Relaxed structures from a DFT study of interstitial Ni in InP (F-43m)

They can include metastable forms and reference structures, such as a clean host or a free molecule. Learned potentials proposed many of the starting structures, and made any amorphous part.

A periodic cell (In64NiP64, charge +1, atomic moments summing to 0.8 μB), relaxed in r2SCAN+rVV10:
129
Lattice="-11.7714 0 11.7714 0 11.7714 11.7714 -11.7714 11.7714 0" pbc="T T T"
In -5.868 5.881 0.03
In -8.829 8.849 0.031
In -5.886 2.942 2.942
In -0.04 2.911 2.903
In -8.829 5.889 2.945
In -2.948 5.875 2.938
In -5.887 8.831 2.948
In -8.842 11.769 2.937
P -4.418 4.41 4.413
P -7.359 7.358 4.412
P -10.305 10.295 4.409
P -13.263 13.224 4.403
In -8.867 14.684 5.846
In -5.869 0.035 5.888
In -2.948 2.937 5.875
In -8.829 2.952 5.884
In -11.769 5.889 5.884
In -5.889 5.886 5.881
In -0.033 5.851 5.854
In -14.684 8.849 5.885
In -8.833 8.828 5.881
In -2.95 8.822 5.877
In -11.777 11.77 5.872
In -5.895 11.768 5.879
P -7.358 4.417 7.355
P -10.302 7.358 7.354
P -4.417 7.356 7.351
P -13.233 10.313 7.364
P -7.362 10.299 7.351
P -10.31 13.236 7.351
P -16.178 13.255 7.37
P -13.254 16.176 7.353
In -8.826 0.035 8.845
In -5.883 2.959 8.83
In -14.684 5.881 8.846
In -8.833 5.886 8.824
In -2.947 5.888 8.818
In -17.651 8.828 8.834
In -11.767 8.831 8.826
In -5.894 8.825 8.819
In -14.713 11.775 8.833
In -8.835 11.768 8.819
In -2.959 11.774 8.821
In -11.784 14.704 8.813
In -8.852 17.697 8.989
P -10.301 4.41 10.295
P -13.232 7.364 10.307
P -7.362 7.356 10.296
P -16.181 10.299 10.303
P -10.3 10.303 10.299
P -4.423 10.293 10.29
P -13.243 13.245 10.305
P -19.115 13.255 10.307
P -7.366 13.255 10.278
P -16.182 16.198 10.303
P -10.319 16.153 10.321
P -13.226 19.13 10.274
In -8.839 2.937 11.765
In -11.775 5.875 11.766
In -5.895 5.888 11.767
In -14.71 8.83 11.775
In -8.837 8.823 11.762
In -2.953 8.825 11.762
In -17.652 11.775 11.772
In -11.771 11.772 11.77
In -5.892 11.774 11.755
In -0.017 11.76 11.755
In -14.716 14.721 11.768
In -8.819 14.703 11.787
In -2.962 14.703 11.752
In -11.778 17.668 11.775
P -13.265 4.406 13.22
P -10.307 7.351 13.234
P -13.239 10.302 13.245
P -7.374 10.3 13.238
P -22.083 13.224 13.222
P -16.179 13.245 13.241
P -10.306 13.244 13.246
P -4.428 13.237 13.234
P -19.132 16.175 13.231
P -13.246 16.193 13.239
P -7.358 16.184 13.247
P -10.3 19.128 13.242
P -13.252 22.058 13.234
P -16.178 7.364 13.253
P -19.12 10.313 13.253
P -16.213 19.131 13.259
In -8.859 5.85 14.68
In -11.782 8.811 14.703
In -5.903 8.86 14.73
In -14.714 11.772 14.714
In -8.828 11.787 14.71
In -2.96 11.76 14.697
In -17.672 14.703 14.7
In -11.773 14.726 14.713
In -14.709 17.669 14.706
In -11.776 20.6 14.709
P -22.11 16.152 16.147
P -13.251 7.351 16.177
P -16.185 10.304 16.186
P -10.317 10.306 16.166
P -19.134 13.236 16.174
P -13.239 13.243 16.179
P -7.36 13.245 16.187
P -16.162 16.153 16.164
P -10.301 16.188 16.184
P -19.172 19.063 16.218
P -13.243 19.128 16.184
P -16.193 22.069 16.203
In -17.495 17.693 17.635
In -8.813 8.97 17.676
In -11.773 11.785 17.656
In -14.698 14.702 17.665
Ni -20.123 18.116 18.131
P -13.245 10.3 19.111
P -10.298 13.245 19.125
P -16.209 13.257 19.12
P -19.197 16.243 19.057
P -13.238 16.184 19.127
P -22.04 19.066 19.084
P -16.133 19.156 19.157
P -19.097 22.116 19.16
In -11.756 8.861 20.586
In -17.677 14.749 20.582
In -11.771 14.713 20.598
P -13.251 13.237 22.056
P -16.198 16.196 22.059
P -19.1 19.157 22.124
P -22.054 22.07 22.065

A periodic cell (In27NiP27), relaxed in r2SCAN+rVV10 with forces of up to 0.17 eV/Å left:
55
Lattice="-8.8286 0 8.8286 0 8.8286 8.8286 -8.8286 8.8286 0" pbc="T T T"
In -2.92 0.005 2.924
Ni -5.371 6.384 3.301
P -4.455 4.491 4.342
P -7.287 7.317 4.355
P -10.283 10.303 4.397
In -2.967 2.987 5.821
In -8.782 8.819 5.834
In -8.801 2.955 5.867
In -11.748 5.896 5.875
In -14.69 8.833 5.877
In -5.852 5.921 5.96
P -10.274 7.364 7.338
P -13.219 10.31 7.338
P -7.331 10.289 7.322
P -10.302 13.246 7.314
P -7.339 4.416 7.354
P -4.366 7.389 7.372
In -11.749 2.953 8.818
In -14.694 5.883 8.838
In -8.809 5.901 8.813
In -17.629 8.833 8.816
In -11.76 8.837 8.825
In -5.864 8.85 8.822
In -14.688 11.779 8.812
In -8.844 11.752 8.768
In -11.738 14.722 8.819
P -7.369 13.208 10.249
P -10.261 4.409 10.287
P -13.226 7.33 10.316
P -7.33 7.362 10.285
P -16.163 10.311 10.284
P -10.284 10.297 10.292
P -4.389 10.308 10.289
P -13.217 13.249 10.284
P -10.271 16.188 10.287
In -5.878 11.779 11.74
In -8.8 14.706 11.739
In -11.628 5.922 11.776
In -14.654 8.941 11.77
In -8.783 8.853 11.754
In -17.63 11.774 11.766
In -11.735 11.802 11.758
In -14.689 14.723 11.758
P -7.324 10.308 13.235
P -16.158 13.248 13.234
P -10.267 13.255 13.234
P -13.218 16.189 13.23
P -10.221 7.391 13.261
P -13.186 10.349 13.26
In -11.738 8.845 14.701
In -14.686 11.799 14.717
In -17.612 14.721 14.721
P -10.265 10.312 16.181
P -13.214 13.255 16.186
P -16.148 16.187 16.189

A periodic cell (In27NiP27), relaxed in r2SCAN+rVV10:
55
Lattice="-8.8286 0 8.8286 0 8.8286 8.8286 -8.8286 8.8286 0" pbc="T T T"
In -5.846 5.887 0.087
In -5.859 2.904 2.977
In -0.148 3.074 2.962
In -8.751 5.882 2.99
In -3.009 5.933 3.031
In -11.749 8.804 2.96
Ni -4.928 7.868 3.9
P -7.226 7.462 4.308
P -10.259 10.257 4.432
P -4.368 4.324 4.47
In -5.806 5.928 5.832
In -3.004 8.719 5.829
In -14.704 8.804 5.914
In -8.753 8.786 5.887
In -11.724 11.695 5.941
In -5.848 11.677 5.88
In -8.765 14.643 5.939
P -7.39 4.498 7.251
P -4.367 7.286 7.435
P -10.317 7.368 7.351
P -7.318 10.248 7.396
P -13.234 10.258 7.406
P -10.258 13.181 7.406
In -5.874 3.07 8.694
In -0.145 8.781 8.692
In -8.85 5.907 8.817
In -2.982 11.769 8.812
In -11.781 8.787 8.914
In -5.856 8.78 8.864
In -8.785 11.721 8.877
In -11.725 14.643 8.898
P -16.532 10.608 9.965
P -10.419 4.504 10.277
P -7.346 7.308 10.319
P -10.267 10.249 10.344
P -4.391 10.268 10.32
P -13.235 13.176 10.334
P -7.322 13.203 10.342
P -10.261 16.151 10.333
P -13.364 7.471 10.442
In -15.142 9.239 11.37
In -8.8 8.781 11.807
In -11.783 11.676 11.815
In -14.701 14.676 11.79
P -13.359 10.141 13.132
P -10.317 13.238 13.218
P -10.227 7.286 13.296
P -7.344 10.268 13.274
P -16.159 13.177 13.255
P -13.238 16.164 13.253
In -8.851 11.767 14.682
In -11.77 14.696 14.724
P -10.411 10.299 16.082
P -13.277 13.24 16.176
P -16.161 16.154 16.231

A periodic cell (In27NiP27), relaxed in r2SCAN+rVV10 with forces of up to 0.13 eV/Å left:
55
Lattice="-8.8286 0 8.8286 0 8.8286 8.8286 -8.8286 8.8286 0" pbc="T T T"
In -2.958 2.947 0.033
In -5.895 2.939 2.976
In -0.024 2.956 2.975
In -2.967 5.89 2.98
In -11.773 8.821 2.969
In -5.943 8.843 2.976
P -4.434 4.407 4.448
P -7.389 7.3 4.44
P -10.33 10.312 4.434
Ni -9.227 6.298 5.172
In -5.904 0.021 5.92
In -2.969 2.945 5.914
In -8.836 2.955 5.925
In -11.819 5.92 5.912
In -5.915 5.871 5.918
In -2.971 8.834 5.904
In -8.871 8.853 5.899
In -5.9 11.769 5.911
In -8.845 14.715 5.913
P -7.355 4.394 7.419
P -10.3 7.346 7.414
P -4.448 7.359 7.367
P -13.245 10.29 7.403
P -7.374 10.28 7.37
P -10.319 13.235 7.38
In -14.706 5.895 8.83
In -2.982 5.89 8.819
In -8.854 11.743 8.831
In -8.83 5.878 8.876
In -11.784 8.829 8.888
In -5.906 8.829 8.856
In -14.71 11.759 8.886
P -10.343 16.215 10.248
P -10.321 4.417 10.336
P -7.371 7.36 10.339
P -16.225 10.297 10.326
P -4.427 10.292 10.327
P -7.332 13.197 10.261
P -13.25 13.257 10.336
P -13.278 7.354 10.35
P -10.315 10.314 10.354
In -8.826 14.707 11.574
In -8.843 8.836 11.811
In -11.774 11.823 11.822
In -14.73 14.727 11.808
P -10.317 7.355 13.276
P -13.261 10.305 13.258
P -7.371 10.306 13.278
P -16.198 13.242 13.273
P -10.259 13.285 13.296
P -13.27 16.207 13.271
P -10.332 10.313 16.195
P -13.245 13.236 16.203
P -16.197 16.187 16.208
In -8.852 8.854 17.64

A periodic cell (In64NiP64, charge +1, atomic moments summing to 0.8 μB), relaxed in r2SCAN+rVV10:
129
Lattice="-11.7714 0 11.7714 0 11.7714 11.7714 -11.7714 11.7714 0" pbc="T T T"
In -2.943 0.001 2.945
In -8.791 5.927 2.934
In -2.946 5.888 2.951
In -11.776 8.842 2.952
In -8.84 11.791 2.964
P -4.388 4.36 4.391
P -10.304 10.311 4.423
P -13.232 13.236 4.411
P -7.301 7.414 4.493
Ni -5.367 8.314 5.404
In -5.883 0.002 5.886
In -5.894 5.715 5.879
In -11.77 5.902 5.886
In -14.715 8.837 5.889
In -8.853 8.87 5.927
In -11.774 11.779 5.9
In -5.912 11.805 5.921
In -14.694 14.688 5.893
In -8.828 14.721 5.897
P -4.485 7.416 7.305
P -13.249 16.201 7.346
P -7.386 4.388 7.395
P -10.305 7.367 7.367
P -13.246 10.306 7.364
P -7.393 10.349 7.398
P -16.185 13.243 7.362
P -10.319 13.269 7.366
In -8.82 0.007 8.824
In -11.772 2.95 8.828
In -14.708 5.889 8.817
In -8.843 5.907 8.846
In -2.935 5.921 8.798
In -17.654 8.834 8.824
In -11.773 8.844 8.835
In -14.714 11.777 8.834
In -2.957 11.79 8.844
In -17.642 14.706 8.846
In -11.785 14.738 8.842
In -5.892 14.723 8.834
In -5.922 8.87 8.856
In -8.864 11.82 8.868
P -10.3 4.413 10.304
P -13.23 7.349 10.29
P -7.362 7.365 10.308
P -16.186 10.303 10.302
P -10.316 10.313 10.32
P -4.417 10.311 10.307
P -19.127 13.246 10.305
P -13.253 13.254 10.308
P -7.362 13.269 10.322
P -16.181 16.218 10.282
P -10.303 16.202 10.308
P -13.249 19.146 10.298
In -14.695 8.829 11.738
In -11.771 0.006 11.775
In -14.71 2.947 11.773
In -8.826 2.949 11.776
In -11.773 5.883 11.776
In -5.883 5.899 11.774
In -8.83 8.843 11.775
In -2.948 8.841 11.779
In -17.651 11.78 11.766
In -11.782 11.792 11.786
In -5.896 11.778 11.775
In -14.714 14.736 11.773
In -8.839 14.738 11.789
In -11.775 17.668 11.778
P -16.157 7.331 13.196
P -10.284 7.348 13.232
P -19.155 10.323 13.233
P -13.241 10.279 13.246
P -7.359 10.305 13.249
P -22.07 13.248 13.243
P -4.406 13.235 13.233
P -19.116 16.186 13.239
P -16.185 19.137 13.245
P -13.24 22.077 13.244
P -13.245 4.417 13.251
P -16.188 13.242 13.253
P -10.303 13.255 13.258
P -13.247 16.2 13.253
P -7.34 16.201 13.252
P -10.295 19.148 13.251
In -17.619 8.85 14.565
In -11.77 2.947 14.716
In -11.731 8.828 14.697
In -5.886 8.836 14.718
In -14.697 11.764 14.694
In -8.829 11.777 14.716
In -17.656 14.725 14.723
In -11.768 14.736 14.72
In -5.888 14.687 14.695
In -20.585 17.659 14.713
In -14.718 17.672 14.721
P -13.185 7.328 16.159
P -16.228 10.271 16.241
P -10.295 10.301 16.19
P -13.252 13.238 16.192
P -7.357 13.244 16.189
P -19.129 13.254 16.192
P -22.055 16.179 16.177
P -16.184 16.192 16.189
P -10.275 16.223 16.185
P -19.124 19.132 16.187
P -13.242 19.138 16.189
P -16.185 22.076 16.188
In -14.544 8.857 17.616
In -8.839 14.71 17.646
In -11.759 11.78 17.653
In -14.718 14.725 17.66
In -23.504 17.64 17.663
In -17.655 17.664 17.66
In -20.591 20.603 17.657
P -10.3 13.248 19.13
P -16.184 13.255 19.137
P -19.125 16.192 19.131
P -13.234 16.189 19.12
P -22.062 19.132 19.131
P -16.183 19.133 19.129
P -19.125 22.076 19.129
P -13.22 10.322 19.164
In -20.596 17.66 20.602
In -23.518 20.598 20.614
P -13.237 13.248 22.073
P -16.171 16.182 22.06
P -19.125 19.134 22.068
P -22.065 22.086 22.072
In -17.656 17.643 23.51
In -20.605 20.601 23.528

A periodic cell (In27NiP27), relaxed in r2SCAN+rVV10 with forces of up to 0.15 eV/Å left:
55
Lattice="-8.8286 0 8.8286 0 8.8286 8.8286 -8.8286 8.8286 0" pbc="T T T"
In -2.922 2.938 0.019
In -5.88 5.902 0.025
In -2.923 0.019 2.943
In -5.879 2.946 2.947
In -8.805 5.901 2.945
P -4.407 4.412 4.418
P -7.344 7.359 4.421
P -10.287 10.305 4.418
In -8.81 2.94 5.902
In -5.882 5.886 5.891
In -14.71 8.849 5.904
In -8.831 8.825 5.879
In -11.765 11.774 5.889
In -5.869 11.791 6.005
P -7.348 4.411 7.367
P -10.298 7.353 7.357
P -4.408 7.352 7.36
P -13.235 10.306 7.368
P -7.363 10.284 7.367
P -10.297 13.241 7.361
In -8.832 5.881 8.824
In -11.774 8.825 8.825
In -5.878 8.826 8.828
In -0.046 8.787 8.786
In -14.73 11.754 8.84
In -8.826 11.777 8.827
In -11.807 14.685 8.862
P -10.286 4.41 10.31
P -13.231 7.361 10.313
P -7.366 7.363 10.289
P -16.225 10.249 10.256
P -10.285 10.285 10.291
P -4.409 10.296 10.303
P -7.352 13.24 10.303
P -10.314 16.159 10.306
P -13.286 13.187 10.358
In -11.76 5.887 11.776
In -5.872 6 11.788
In -14.728 8.836 11.756
In -8.826 8.827 11.778
In -17.641 11.753 11.755
In -11.65 11.789 11.787
Ni -14.212 12.28 12.279
P -7.35 10.297 13.246
P -13.294 10.364 13.187
P -16.133 13.194 13.204
P -10.293 7.355 13.251
P -10.25 13.267 13.271
P -13.213 16.229 13.268
In -11.816 8.863 14.672
In -17.624 14.692 14.689
In -11.779 14.709 14.708
P -10.319 10.295 16.163
P -13.212 13.264 16.237
P -16.175 16.166 16.176

A periodic cell (In27NiP27, charge +2, net moment 2 μB), relaxed in HSE06:
55
Lattice="-8.8286 0 8.8286 0 8.8286 8.8286 -8.8286 8.8286 0" pbc="T T T"
In -2.943 2.973 0.056
In -5.876 5.91 0.058
In -2.94 0.044 2.978
In -5.869 2.975 2.983
In -0.111 2.989 2.987
In -8.797 5.911 2.977
In -2.941 5.911 2.99
In -5.877 8.755 2.976
P -4.401 4.438 4.452
P -7.355 7.375 4.471
P -10.301 10.31 4.469
In -5.875 0.044 5.913
In -8.798 2.972 5.909
In -2.939 2.978 5.913
In -11.751 5.927 5.931
In -5.863 5.911 5.91
In -8.818 8.859 5.927
In -0.018 5.973 5.963
In -5.883 11.825 6.055
P -7.362 4.467 7.375
P -10.287 7.392 7.394
P -4.416 7.393 7.39
P -13.212 10.311 7.379
P -7.356 10.309 7.414
P -10.282 13.249 7.399
In -5.865 2.988 8.741
In -8.84 0.037 8.841
In -2.892 5.973 8.833
In -8.823 5.927 8.856
In -11.755 8.86 8.863
In -5.865 8.872 8.879
In -8.8 11.806 8.883
P -10.305 4.468 10.318
P -13.21 7.375 10.327
P -7.362 7.4 10.318
P -10.268 10.309 10.325
P -4.403 10.329 10.344
P -7.337 13.267 10.346
P -16.126 10.376 10.384
P -13.272 13.216 10.381
P -10.274 16.222 10.36
In -5.873 6.04 11.808
In -8.802 8.872 11.815
Ni -14.673 11.812 11.84
In -11.629 11.824 11.799
P -13.266 10.376 13.245
P -16.128 13.216 13.237
P -10.29 7.392 13.265
P -7.337 10.33 13.278
P -10.262 13.296 13.305
P -13.211 16.229 13.3
In -11.733 8.864 14.777
P -10.285 10.361 16.225
P -13.206 13.296 16.249
P -16.149 16.222 16.237

A periodic cell (In27NiP27, charge +1, net moment 1 μB), relaxed in HSE06 with forces of up to 0.11 eV/Å left:
55
Lattice="-8.8286 0 8.8286 0 8.8286 8.8286 -8.8286 8.8286 0" pbc="T T T"
In -0.017 0.011 0.008
In -2.928 2.962 0.05
In -5.882 5.923 0.05
In -5.907 8.829 2.944
In -0.021 2.947 2.956
In -5.879 2.97 2.975
In -8.803 5.923 2.97
In -2.945 5.906 2.971
In -11.756 8.872 2.977
P -4.409 4.437 4.443
P -7.349 7.383 4.451
P -10.293 10.325 4.456
In -8.802 2.962 5.925
In -2.941 2.976 5.911
In -11.766 5.901 5.915
In -5.883 5.905 5.907
In -8.834 8.843 5.908
In -14.704 8.872 5.926
In -5.911 11.819 6.077
P -7.346 4.441 7.388
P -10.296 7.367 7.383
P -4.424 7.39 7.375
P -13.223 10.325 7.388
P -7.375 10.292 7.413
P -10.298 13.272 7.387
In -5.896 2.946 8.831
In -8.832 5.896 8.849
In -2.931 5.952 8.85
In -11.772 8.841 8.846
In -5.868 8.859 8.873
In -8.82 11.814 8.86
P -10.294 4.441 10.334
P -13.229 7.383 10.332
P -7.369 7.383 10.311
P -16.202 10.308 10.308
P -10.266 10.29 10.304
P -4.406 10.323 10.339
P -13.245 13.227 10.338
P -7.347 13.265 10.334
P -10.296 16.209 10.343
In -5.875 6.043 11.81
In -8.808 8.857 11.812
In -11.601 11.815 11.771
Ni -14.264 12.228 12.244
P -13.281 10.361 13.225
P -10.307 7.392 13.26
P -7.343 10.322 13.276
P -16.175 13.231 13.264
P -10.249 13.286 13.296
P -13.21 16.238 13.3
In -11.769 8.871 14.744
In -8.834 5.953 14.754
P -10.301 10.331 16.208
P -16.167 16.209 16.214
P -13.215 13.285 16.26

A periodic cell (In27NiP27), relaxed in HSE06 with forces of up to 0.15 eV/Å left:
55
Lattice="-8.8286 0 8.8286 0 8.8286 8.8286 -8.8286 8.8286 0" pbc="T T T"
In -0.042 0.047 0.045
In -8.806 5.881 2.929
In -2.938 5.882 2.943
In -5.885 8.81 2.93
P -4.411 4.405 4.415
P -7.354 7.349 4.415
P -10.297 10.294 4.412
In -8.81 2.925 5.89
In -11.654 5.874 5.871
In -5.881 5.88 5.883
In -8.831 8.827 5.878
In -2.927 8.811 5.89
In -5.873 11.651 5.875
In -11.768 11.763 5.884
P -13.242 10.285 7.35
P -10.29 13.235 7.347
P -7.353 4.407 7.358
P -4.41 7.348 7.357
P -10.287 7.363 7.372
P -7.367 10.279 7.37
In -8.829 5.877 8.832
In -11.778 8.832 8.835
In -5.876 8.828 8.831
In -14.715 11.754 8.813
In -8.831 11.778 8.833
In -11.754 14.711 8.81
P -10.299 4.406 10.301
P -13.239 7.343 10.296
P -7.368 7.364 10.289
P -16.18 10.316 10.326
P -10.299 10.296 10.302
P -4.409 10.295 10.301
P -13.221 13.216 10.258
P -7.344 13.232 10.295
P -10.313 16.172 10.319
In -5.871 5.877 11.659
In -8.833 8.832 11.78
In -17.626 11.812 11.806
In -11.779 11.779 11.778
In -5.882 11.762 11.772
In -11.797 17.628 11.796
P -10.291 7.344 13.246
P -13.219 10.252 13.224
P -7.346 10.283 13.247
P -10.253 13.213 13.223
P -16.122 13.284 13.298
P -13.278 16.132 13.286
Ni -14.197 14.205 14.2
In -17.642 14.731 14.733
In -14.73 17.638 14.734
P -13.298 13.289 16.123
P -10.321 10.317 16.186
P -16.23 16.225 16.235
In -11.81 11.815 17.625
In -14.731 14.731 17.648

A periodic cell (In27NiP27, charge +4), relaxed in HSE06:
55
Lattice="-8.8286 0 8.8286 0 8.8286 8.8286 -8.8286 8.8286 0" pbc="T T T"
In -0.058 0.055 0.039
In -5.9 8.807 2.924
In -2.972 5.901 2.956
P -4.426 4.386 4.408
P -7.356 7.326 4.401
P -10.302 10.295 4.42
In -11.571 5.929 5.784
In -5.916 11.542 5.833
In -8.809 2.932 5.883
In -2.978 2.945 5.887
In -5.885 5.896 5.877
In -0.044 5.915 5.935
In -8.84 8.812 5.857
In -2.925 8.809 5.894
P -7.347 4.389 7.339
P -4.406 7.324 7.349
P -13.252 10.263 7.339
P -10.306 13.195 7.34
P -10.294 7.348 7.379
P -7.388 10.239 7.374
In -5.895 2.925 8.796
In -11.774 2.972 8.819
In -8.825 5.866 8.807
In -2.927 5.874 8.794
In -11.809 8.835 8.832
In -5.874 8.809 8.816
In -8.854 11.769 8.829
In -5.966 14.759 8.858
P -13.203 13.177 10.24
P -10.318 4.427 10.291
P -13.253 7.32 10.286
P -7.397 7.353 10.268
P -16.175 10.301 10.31
P -10.304 10.256 10.281
P -4.446 10.297 10.28
P -7.365 13.197 10.286
P -10.309 16.142 10.299
In -5.847 5.89 11.553
In -8.839 2.964 11.73
In -2.909 8.855 11.696
In -8.802 14.708 11.747
In -8.852 8.837 11.78
In -11.766 11.751 11.753
In -5.907 11.779 11.782
P -10.301 7.322 13.236
P -13.202 10.214 13.198
P -7.364 10.267 13.231
P -10.249 13.179 13.19
P -16.117 13.281 13.325
P -13.349 16.063 13.32
Ni -14.223 14.138 14.274
In -5.952 8.838 14.754
P -13.347 13.285 16.116
P -10.324 10.311 16.174
P -16.257 16.216 16.231

A periodic cell (In27NiP27, charge +4, net moment 2 μB), relaxed in HSE06 with forces of up to 0.15 eV/Å left:
55
Lattice="-8.8286 0 8.8286 0 8.8286 8.8286 -8.8286 8.8286 0" pbc="T T T"
In -2.907 2.904 0.002
In -5.893 5.872 0.105
In -0.023 2.905 2.884
In -2.954 5.866 2.932
In -5.891 8.81 2.933
P -4.416 4.378 4.398
P -7.354 7.316 4.398
P -10.296 10.265 4.411
In -5.88 0.099 5.86
In -2.953 2.933 5.862
In -11.645 5.886 5.86
In -5.884 5.878 5.865
In -0.127 5.865 5.868
In -8.819 8.812 5.864
In -2.952 8.809 5.871
In -5.892 11.645 5.87
P -7.352 4.385 7.336
P -4.416 7.316 7.337
P -10.283 7.346 7.366
P -7.375 10.249 7.361
P -13.226 10.285 7.356
P -10.32 13.186 7.353
In -5.887 2.941 8.798
In -8.817 5.873 8.8
In -2.952 5.87 8.798
In -11.774 8.833 8.82
In -5.88 8.812 8.803
In -0.012 8.824 8.817
In -8.839 11.763 8.818
P -10.298 4.399 10.279
P -13.224 7.335 10.3
P -7.383 7.347 10.267
P -16.16 10.26 10.271
P -10.308 10.273 10.286
P -4.429 10.267 10.28
P -13.229 13.194 10.264
P -7.37 13.185 10.301
P -10.287 16.122 10.271
In -5.877 5.886 11.625
In -2.898 8.839 11.703
In -8.843 8.836 11.751
In -11.776 11.768 11.757
In -5.881 11.763 11.762
In -8.815 14.697 11.762
P -10.318 7.336 13.204
P -13.229 10.247 13.212
P -7.376 10.283 13.207
P -10.282 13.193 13.213
P -16.152 13.24 13.26
P -13.288 16.099 13.278
In -8.815 11.77 14.697
Ni -14.679 14.64 14.657
P -10.29 10.26 16.142
P -13.272 13.237 16.146
P -16.121 16.079 16.101

A periodic cell (In27NiP27, charge -2), relaxed in HSE06 with forces of up to 0.11 eV/Å left:
55
Lattice="-8.8286 0 8.8286 0 8.8286 8.8286 -8.8286 8.8286 0" pbc="T T T"
In -5.865 5.857 0.035
In -8.823 5.975 2.849
In -5.814 2.934 2.888
In -8.834 11.757 2.99
P -10.376 10.266 4.31
P -4.394 4.453 4.386
P -7.344 7.415 4.371
In -2.885 2.961 5.815
In -5.856 5.967 5.847
In -8.857 8.916 5.81
In -5.904 0.127 5.901
In -8.832 3.001 5.868
In -11.686 5.915 5.851
In -0.035 5.862 5.873
In -5.896 11.708 5.913
P -7.33 4.476 7.323
P -10.262 7.41 7.32
P -4.381 7.41 7.348
P -13.201 10.379 7.334
P -7.353 10.244 7.368
P -10.316 13.244 7.357
In -5.861 3.002 8.809
In -8.837 5.918 8.809
In -2.856 5.974 8.821
In -11.756 8.864 8.787
In -8.775 11.812 8.789
In -5.814 8.899 8.879
In -3.012 11.738 8.851
P -16.182 10.344 10.246
P -13.185 13.298 10.238
P -10.28 4.403 10.273
P -13.223 7.386 10.273
P -7.345 7.387 10.26
P -10.275 10.332 10.277
P -7.34 13.245 10.328
P -10.291 16.31 10.285
P -4.296 10.214 10.415
In -11.732 5.909 11.728
In -5.894 5.875 11.686
In -14.702 8.896 11.719
In -11.749 11.832 11.747
In -8.794 8.858 11.757
In -12 17.202 12.105
P -10.274 7.38 13.226
P -13.212 10.333 13.217
P -7.351 10.376 13.212
P -16.153 13.243 13.226
P -10.24 13.302 13.179
P -13.899 15.585 13.881
In -11.723 8.887 14.707
Ni -15.141 14.247 15.143
P -16.11 16.15 16.115
P -10.257 10.337 16.193
P -13.204 13.253 16.154
In -17.599 17.588 17.602

A periodic cell (In27NiP27, charge -1, net moment 1 μB), relaxed in HSE06 with forces of up to 0.12 eV/Å left:
55
Lattice="-8.8286 0 8.8286 0 8.8286 8.8286 -8.8286 8.8286 0" pbc="T T T"
In -8.832 8.84 0.032
P -4.413 4.411 4.415
P -7.36 7.354 4.406
P -10.303 10.319 4.393
In -11.69 5.869 5.867
In -5.888 5.892 5.877
In -8.85 8.847 5.855
In -5.872 11.673 5.879
In -11.764 11.756 5.882
In -8.822 14.734 5.913
P -13.25 10.284 7.337
P -7.353 4.413 7.354
P -10.29 7.355 7.351
P -4.414 7.359 7.357
P -7.366 10.273 7.361
P -10.303 13.235 7.353
In -8.839 5.879 8.829
In -11.789 8.824 8.816
In -5.868 8.845 8.844
In -14.704 11.754 8.81
In -8.832 11.776 8.826
In -11.747 14.726 8.82
In -5.9 14.704 8.815
P -10.284 4.406 10.314
P -13.243 7.335 10.29
P -7.364 7.361 10.29
P -16.178 10.321 10.298
P -10.31 10.29 10.296
P -4.391 10.289 10.32
P -13.228 13.235 10.26
P -7.349 13.221 10.302
P -10.298 16.188 10.296
In -5.868 5.888 11.699
In -14.725 8.819 11.738
In -8.819 14.716 11.74
In -11.767 5.88 11.763
In -8.831 8.833 11.779
In -17.588 11.803 11.823
In -11.785 11.784 11.774
In -5.877 11.757 11.77
In -11.77 17.595 11.816
P -10.298 7.351 13.245
P -13.23 10.25 13.221
P -10.258 13.223 13.219
P -7.348 10.283 13.251
P -16.133 13.312 13.311
P -13.304 16.144 13.292
Ni -14.205 14.213 14.248
In -11.754 8.828 14.722
In -8.818 11.76 14.713
In -14.736 17.611 14.738
P -10.3 10.308 16.194
P -13.276 13.251 16.16
P -16.216 16.197 16.22
In -11.79 11.796 17.646

A periodic cell (In27NiP27, charge +3, net moment 1 μB), relaxed in HSE06 with forces of up to 0.12 eV/Å left:
55
Lattice="-8.8286 0 8.8286 0 8.8286 8.8286 -8.8286 8.8286 0" pbc="T T T"
In -2.948 2.979 0.057
In -5.878 5.912 0.058
In -2.942 0.046 2.982
In -5.867 2.981 2.982
In -0.117 2.993 2.991
In -8.799 5.917 2.977
In -2.938 5.918 2.991
In -5.875 8.755 2.977
P -4.401 4.436 4.452
P -7.351 7.368 4.472
P -10.305 10.308 4.472
In -5.873 0.047 5.908
In -8.799 2.976 5.906
In -2.938 2.987 5.916
In -11.754 5.928 5.925
In -5.86 5.918 5.916
In -8.822 8.86 5.924
In -0.015 5.983 5.972
In -5.889 11.83 6.051
P -7.363 4.46 7.373
P -10.293 7.383 7.391
P -4.413 7.394 7.391
P -13.211 10.304 7.375
P -7.359 10.301 7.408
P -10.279 13.248 7.401
In -5.86 2.993 8.735
In -8.831 0.054 8.85
In -2.885 5.982 8.833
In -8.826 5.931 8.854
In -11.756 8.863 8.861
In -5.871 8.874 8.878
In -8.8 11.806 8.879
P -10.306 4.462 10.318
P -13.211 7.367 10.326
P -7.364 7.39 10.318
P -10.269 10.303 10.322
P -4.404 10.32 10.344
P -7.341 13.26 10.347
P -16.111 10.385 10.397
P -13.272 13.212 10.373
P -10.271 16.226 10.363
In -5.877 6.029 11.806
In -8.802 8.873 11.812
In -11.633 11.827 11.794
Ni -14.657 11.813 11.856
P -13.269 10.371 13.244
P -16.138 13.21 13.236
P -10.288 7.389 13.268
P -7.337 10.324 13.274
P -10.264 13.287 13.298
P -13.216 16.219 13.295
In -11.73 8.874 14.779
P -10.283 10.363 16.23
P -13.209 13.291 16.245
P -16.143 16.226 16.243
